DFT results

PBE+D3(BJ) gives 1T-SnSe<sub>2</sub> [P-3m1, trigonal] (+2.25% uniaxial strain along [11-20]) a cell volume per atom of 25.8 Å³ per atom. In the lab, unstrained SnSe2 (P-3m1) shows a volume of 25.73 Å³/atom (diffraction). MACE-MPA-0 (machine-learned potential) gives AlB2-type LuSi<sub>2</sub> (+1% biaxial strain in the (0001) plane) a cell volume per atom of 17.8 Å³ per atom. As measured, unstrained LuSi2 (P6/mmm) has a volume of 16.44 Å³/atom (diffraction).